Computed values

With LDA, we obtain for SnGeSeTe (space group P4mm) (at 3 GPa) an average volume per atom of 24.8 Å3/atom.

With PBEsol, we obtain for Al2InCo3 (space group P4/mmm, tetragonal) an average volume per atom of 12.4 Å3/atom.

Calculations on La3YS6 (space group P3m1) with r2SCAN yield a hole effective mass (harmonic mean over directions) of 0.531 mₑ.

With TPSS, we obtain for GaNiSc (space group P63/mmc, hexagonal) an electronic density of states near the Fermi level (within about 0.2 eV) of 0.516 states/eV per atom.

Calculations on PbCdCu2S2Se2 (space group Fmm2, orthorhombic) with PET-MAD-S 1.6 (machine-learned potential) yield a frequency of the lowest Γ-point optical mode (negative values denote imaginary frequencies) of 58.12 cm-1, a lattice thermal conductivity (κ_xx + κ_yy + κ_zz)/3 at 300 K of 3.888 W m⁻¹ K⁻¹ and a mean phonon thermal conductivity κ_ph at 300 K, excluding phonon-isotope scattering of 3.926 W m⁻¹ K⁻¹.

Calculations on Ni2SnSb (space group R-3m) with HSE06 (remark: doubtful: it relaxed to a cell whose proportions differ from the given one's by over 8%) yield an average volume per atom of 17.3 Å3/atom.

With SevenNet-l3i5 (machine-learned potential), we obtain for MoAu2Cu (space group P4mm) a single-crystal elastic constant C44 of 19.57 GPa, an isotropic Poisson ratio (VRH) of 0.417, a longitudinal wave velocity of the polycrystalline aggregate of 3.627 km/s, a transverse acoustic velocity v_T in polycrystalline form of 1.369 km/s and a Debye temperature from elastic constants of 183.5 K.

With PET-MAD-S 1.6 (machine-learned potential), we obtain for Hf2ZnGa (space group P4/mmm) a B_0 of 109 GPa.

Calculations on ordered In0.25Ga0.75P0.5Sb0.5 (space group R3m, rhombohedral) (applied [11-20]–[1-100] shear of +1.5%) with r2SCAN yield an E_strain of 0.592 meV/atom and a shear stress component of 0.506 GPa.

Calculations on yttrium sesquioxide (space group P63/mmc, hexagonal) with HSE06 (remark: without LO-TO splitting) yield a highest-frequency Γ mode without LO–TO splitting of 602 cm-1. In the lab, Y2O3 (Ia-3) shows a highest zone-centre phonon of 592 cm⁻¹ (powder, Raman).

Calculations on RbKAuP (space group Ama2) with HSE06 yield a calculated band gap E_g of 1.56 eV.

Calculations on scandium monogermanide (space group Cmcm, orthorhombic) with BEEF-vdW yield an electronic density of states near the Fermi level (within about 0.2 eV) of 0.527 states/eV per atom and an average Fermi velocity of 4.306 10⁵ m/s.